PBE0 run on V2O5 [P4/n] finished: calculated least direct gap = 3.17 eV, density = 3.10 g/cm³; vs lab value: V2O5 (Pmmn): smallest direct gap = 2.3 eV (powder, diffuse reflectance); V2O5 (orthorhombic, Pmmn): density = 3.35 g/cm³
r2SCAN run on cubic RhSi [Pm-3m, No. 221] finished: formation energy = -0.51 eV per atom; vs lab value: RhSi (P213): formation enthalpy = -122.17 kJ/mol
the learned potential PET-MAD, at its own relaxed structure and not DFT's run on tetragonal SnPtCa [I41md, No. 109] finished: volume in a learned potential, at its own relaxed structure = 25.50 Å³ per atom, formation energy in a learned potential, at its own relaxed structures = -0.854 eV per atom, energy above rivals in a learned potential, at its own relaxed structures = 137 meV per atom
r2SCAN run on MgS [P3m1] finished: electronic permittivity = 3.99, lowest optical vibration at Γ = 26 cm⁻¹, highest vibration at Γ, with the longitudinal shift = 443 cm⁻¹; vs lab value: MgS (rock-salt, Fm-3m): electronic permittivity = 5.11
r2SCAN run on low-temperature Ir2LaSi2 finished: density = 10.90 g/cm³, energy above competing phases = -87 meV/atom, cohesive energy = 6.63 eV/atom, states at Fermi level = 0.31 per eV per atom
PBEsol run on cubic CuPt7Zr4Sc4 [P-43m, No. 215], wavelength: 633, thickness: 10 finished: yellowness b* = 35, chroma C* = 35, share of sunlight that a flat surface absorbs = 38 %, transmittance of daylight through a film 10 nm thick = 48 %, width of the hyperbolic range of photon energy = 0.00 eV, contrast of the reflectance between polarisations at 633 nm = 0 points
phonons alone in PBEsol, at 300 K run on tetragonal Ni2YP2 [I4/mmm, No. 139] finished: mean free path of electrons at 300 K = 10.8 nm
r²SCAN+rVV10 run on orthorhombic CrSCl [Pmmn, No. 59] finished: density = 3.32 g/cm³, energy above competing phases = 0 meV/atom, cohesive energy = 4.01 eV/atom
r²SCAN, averaged at 300 K run on orthorhombic InOI [Pca21, No. 29] finished: mean hole mass = 1.36 mₑ
PBEsol run on rhombohedral AcCsO2 [R3m, No. 160] finished: density = 7.30 g/cm³
r2SCAN run on orthorhombic MgNa2O2 [Pnma, No. 62] finished: volume = 12.8 Å³ per atom
optB88-vdW run on orthorhombic SbICl2 [Immm, No. 71] finished: formation energy = -0.72 eV per atom
r2SCAN run on tetragonal Ag3Ti3O [P4/mmm, No. 123] finished: volume = 15.1 Å³ per atom
an independent-particle absorption spectrum (r²SCAN+D4, shifted to HSE06's gap) run on monoclinic WO2Br2 [Cc, No. 9] finished: photon energy at which absorption reaches 1 per μm = 2.39 eV, electronic permittivity by independent particles = 5.82, spread of the onset of absorption between polarisations = 0.42 eV, absorption coefficient at 350 nm = 62.43 per μm, calculated height of the onset of absorption above the band gap = 0.32 eV
r2SCAN run on Ca2ScAsO6 [R-3] finished: density = 4.38 g/cm³, energy above competing phases = 46 meV/atom, cohesive energy = 5.68 eV/atom
r2SCAN run on tetragonal BaK3HTe2 [I4mm, No. 107] finished: formation energy = -1.22 eV per atom
r²SCAN+rVV10 run on orthorhombic NiK2S2 [Cmc21, No. 36] finished: magnetic moment = 0.00 μB per atom
LDA run on cubic Al2PtLi [Fm-3m, No. 225], compare: mixture finished: volume in LDA = 13.40 Å³ per atom, formation energy in LDA = -0.877 eV per atom; vs lab value: volume = 13.44 Å³/atom (diffraction)
r2SCAN run on NbO(PO4) [P4mm] finished: volume = 12.2 Å³ per atom; vs lab value: NbO(PO4) (P4/n): volume = 11.97 Å³/atom (298 K, diffraction)
PBEsol, quasi-harmonic to first order run on cubic Ru7Sc4Ge6 [Im-3m, No. 229] finished: mean linear thermal expansion at 300 K by PBEsol = 9.2 10⁻⁶/K, mean linear thermal expansion from 300 to 1000 K by PBEsol = 9.9 10⁻⁶/K, mean Grüneisen parameter at 300 K by PBEsol = 1.91, thermal pressure coefficient at 300 K by PBEsol = 4.89 MPa/K
PBEsol run on Ca3BN4 [Pmmm] finished: magnetic moment = 0.00 μB per atom
r²SCAN+rVV10 run on orthorhombic ScCuS2 [Pnma, No. 62] finished: formation energy = -1.49 eV per atom
r²SCAN+rVV10 run on tetragonal ZnKPS4 [I-4, No. 82] finished: bulk modulus = 29 GPa
r2SCAN run on Sc2TcAl [Fm-3m] finished: density = 4.96 g/cm³, energy above competing phases = 33 meV/atom, cohesive energy = 4.87 eV/atom, states at Fermi level = 0.49 per eV per atom
r2SCAN run on rhombohedral Mg3TeO6 [R3, No. 146] finished: magnetic moment = 0.00 μB per atom
PBEsol run on rhombohedral Be2CoLa [R-3m, No. 166] finished: calculated band gap = 0.00 eV
r2SCAN run on ScZrInN [P63mc] finished: root-mean-square Fermi velocity = 6.31 10⁵ m/s, ratio of the middle to the lowest plasma frequency = 5.1
r2SCAN run on rhombohedral In3Li2 [R-3m, No. 166] finished: magnetic moment = 0.00 μB per atom
PBE run on hexagonal HfKS2 [P63/mmc, No. 194] finished: largest atomic moment = 0.14 μB, magnetisation = 0.05 T, size of the spin polarisation at Fermi level = 30 %, lead of parallel spins over the best other order = 2 meV per magnetic atom
PBEsol run on tetragonal TiScN2 [I41/amd, No. 141], wavelength: 555, thickness: 200 finished: yellowness b* = -10, chroma C* = 16, share of sunlight that a flat surface absorbs = 46 %, transmittance of daylight through a film 200 nm thick = 2 %, width of the hyperbolic range of photon energy = 0.00 eV, contrast of the reflectance between polarisations at 555 nm = 1 points
PBE run on cubic PtGe2 [Pa-3, No. 205] finished: density = 9.84 g/cm³, energy above competing phases = 81 meV/atom, cohesive energy = 4.60 eV/atom, states at Fermi level = 0.52 per eV per atom
anisotropic Eliashberg theory in PBEsol run on tetragonal InNbTi2 [P4/mmm, No. 123] finished: superconducting temperature by anisotropic Eliashberg theory = 2.9 K